HISS gives tetragonal SrAgO2 in P4/mmm (+0.8% uniaxial deformation along [001]) (remark: without LO-TO splitting) a highest Γ-point phonon frequency of 577 1/cm.

DFT (LDA) gives tetragonal AgGa2SbTe2 in I-4m2 (remark: without LO-TO splitting) a highest Γ-point phonon frequency of 225 1/cm.

DFT-PBEsol predicts that cubic Cs2NaInH6 in Fm-3m (P = 3 GPa) (remark: without LO-TO splitting) has a highest Γ-point phonon frequency of 1418 1/cm.

DFT-HSE06 predicts that Sn2C in I-4m2 (remark: without LO-TO splitting) has a highest Γ-point phonon frequency of 642 1/cm.

As measured, HfSiO4 (I41/amd) has a highest zone-centre phonon of 1022 cm⁻¹ (powder, Raman spectroscopy). DFT-PBEsol predicts that HfSiO4 in P63mc (remark: without LO-TO splitting) has a highest Γ-point phonon frequency of 1125 1/cm.

DFT-HSE06 gives D03 Cu3Al (remark: without LO-TO splitting) a highest Γ-point phonon frequency of 281 1/cm.

DFT-PBEsol gives monoclinic Pb2BiSbSe5 in Cm (in the Sn2BiSbSe5 lattice) (remark: without LO-TO splitting) a highest Γ-point phonon frequency of 165 1/cm.

DFT-PBEsol gives trigonal Al2PSb in P3m1 (-3% uniaxial deformation along [11-20]) (remark: without LO-TO splitting) a highest Γ-point phonon frequency of 413 1/cm.